As measured, MnAlGe (P4/nmm) has a volume of 15.15 Å³/atom (diffraction). At the LDA level, MnAlGe (Pmmn) (spins up-up-down-down) shows a mean atomic volume of 14.2 Å^3/atom.